- LaTaO4 (No. 4): HSE06 theoretical band gap 4.08 eV
- SrYV3O7 (No. 35): PBE+U theoretical gap between filled and empty bands at the mesh's k-points, which can be wider than the band gap (0 if under 0.1 eV) 1.21 eV
- As3Ga2AlN6 (No. 8): SevenNet-l3i5+D3(BJ) (machine-learned potential) lowest optical phonon at the zone centre (negative if imaginary) 88.58 cm⁻¹
- PbS (No. 194), atoms initially in the NiAs-type arrangement: r²SCAN+rVV10 bulk modulus 59 GPa; vs lab value: PbS (galena, Fm-3m): bulk modulus 59.3 GPa (single crystal, 298 K, from single-crystal elastic constants)
- Cd4TeS3 (P-43m), +2.4% uniaxial strain along [111]: r2SCAN volume 27.9 Å³/atom
- MgZnO2 (R-3m): PBE+D3(BJ) (remark: doubtful: it includes the strain energy of another functional's geometry) formation energy -2.08 eV/atom
- 2H-WTe2 (P63/mmc): rev-vdW-DF2 formation energy -0.05 eV/atom; vs lab value: WTe2 (Pmn21): formation enthalpy -38 kJ/mol (single crystal, 298.15 K, fluorine combustion calorimetry)
- TaTi3Si4 (No. 47), ε_[100] = -1.6%, uniaxial: PBE density of states within about 0.2 eV of the Fermi level 0.568 states/eV per atom
- kochkarite (PbBi4Te7): GLLB-SC mean electron effective mass 0.14 m_e; vs lab value: electron mass 0.29 m_e (strongly degenerate n-type, plasma edge reflectivity)
- InGa2N3 (No. 156): PBEsol formation energy -0.35 eV/atom
- CdGeNBi (P3m1): PBEsol (remark: without LO-TO splitting) highest zone-center phonon frequency 579 cm-1
- WMoSe3Te, nanosheet: WC (remark: doubtful) electron affinity 3.98 eV
- 2H-AgAlO2, (0001) biaxial strain, ε = +0.5%: PBEsol lattice constant a 2.896 Å, lattice constant c 12.16 Å, density 6.271 g/cm³, mean distance to the nearest neighbour 1.966 Å, shortest distance from Ag to its first shell of neighbours 2.087 Å, longest distance from Ag to its first shell of neighbours 2.087 Å; vs lab value: unstrained AgAlO2 (P63/mmc): a = 2.896, c = 12.219 Å (structure determination)
- Ni5Hg4Ga (No. 83): r2SCAN volume 14.5 Å³/atom
- cubic SrTiO3 (Pm-3m), +0.8% biaxial strain in the (001) plane: rigid-ion Morse (force field) volume 12.2 Å³/atom; vs lab value: unstrained SrTiO3 (Pm-3m): volume 11.91 Å³/atom (diffraction)
- ZrO2 (No. 68), with the lattice vectors of TiO2: PBEsol mean electronic relative permittivity 5.655, long-wavelength refractive index (mean over directions) 2.378; vs lab value: unstrained ZrO2 (phase not stated): electronic permittivity 4.8 (from refractive index squared), refractive index 2.1585 (single crystal, at 589.3 nm)
- PtNi2GeSi2 (No. 25), at 4 GPa: PBEsol volume 12.6 Å³/atom
- GaAlN2 (P3m1), -0.5% biaxial strain in the (0001) plane: PBE+D3(BJ) theoretical band gap 2.94 eV
- Zr2NTe (No. 123): SevenNet-0 (machine-learned potential) elastic constant C44 40.26 GPa, Poisson's ratio (Hill average) 0.315, longitudinal speed of sound in a polycrystal 5.647 km/s, transverse speed of sound in a polycrystal 2.932 km/s, elastic Debye temperature 364.8 K
- InGaPAs (No. 25), (100) biaxial strain, ε = -0.5%: PET-MAD-S 1.6+D3(BJ) (machine-learned potential) volume 23.7 Å³/atom
- alpha-Si3N4 (P31c), +3% biaxial strain in the (11-20) plane, other dimensions held: GFN1-xTB (tight binding) mean electron effective mass 0.95 m_e; vs lab value: Si3N4 (amorphous): electron mass 0.5 m_e (film, approximate value)
- Ta2W3N5 (Cm), +3% biaxial strain in the (010) plane: r2SCAN density of states within about 0.2 eV of the Fermi level 0.440 states/eV per atom, mean in-plane stress, positive in tension 21.66 GPa
- Cd2ZnCl6, nanosheet, +2.4% equibiaxial in-plane strain: HSE06 theoretical band gap 5.73 eV
- SrPbNd4O8 (No. 38): PBE lattice constant a 11.45 Å, lattice constant b 3.522 Å, lattice constant c 11.64 Å, density 7.074 g/cm³, mean distance to the nearest neighbour 2.361 Å, shortest distance from Pb to its first shell of neighbours 2.394 Å
- CoCuAl2 (No. 123): PBEsol density of states within about 0.2 eV of the Fermi level 0.418 states/eV per atom, mean Fermi velocity 5.194 10⁵ m/s, spin polarisation near the Fermi level -0.35 %, largest spin moment on one atom 0.447 μB
- SrRuO3 (I4/mcm), -0.8% biaxial strain in the (001) plane: PW91 net magnetic moment 0.35 μB/atom; vs lab value: unstrained SrRuO3 (orthorhombic): saturation moment per atom 0.28 μB (low temperature)
- In2AlP2As (No. 156): PBE elastic constant C13 32.30 GPa, elastic constant C33 122.2 GPa, elastic constant C44 29.51 GPa, Poisson's ratio (Hill average) 0.270, Vickers hardness (empirical estimate) 5.091 GPa, longitudinal speed of sound in a polycrystal 4.997 km/s
- GaSe, nanosheet, with the lattice vectors of GaTe: PBEsol ionization energy 5.62 eV
- MoSTe (No. 164), (0001) biaxial strain, ε = +1.5%: PBE+D3(BJ) volume 21.1 Å³/atom
- ordered Ge0.25Si0.75 (No. 156), (10-10) biaxial strain, ε = -2%: LDA (remark: without LO-TO splitting) highest zone-center phonon frequency 507 cm-1; vs lab value: Ge0.25Si0.75 (diamond-type random alloy, Fd-3m): highest zone-centre phonon 502 cm⁻¹ (film, 300 K, Raman scattering)
- V6GaSi (No. 200), (001) biaxial strain, ε = +3%: AM05 density of states within about 0.2 eV of the Fermi level 1.532 states/eV per atom, largest spin moment on one atom 0.000 μB
- ordered Ta0.75Nb0.25C (No. 12), ε_[010] = +1.6%, uniaxial: r2SCAN density of states within about 0.2 eV of the Fermi level 0.329 states/eV per atom, energy relative to the unstrained cell 4.462 meV/atom, uniaxial stress, positive in tension 8.091 GPa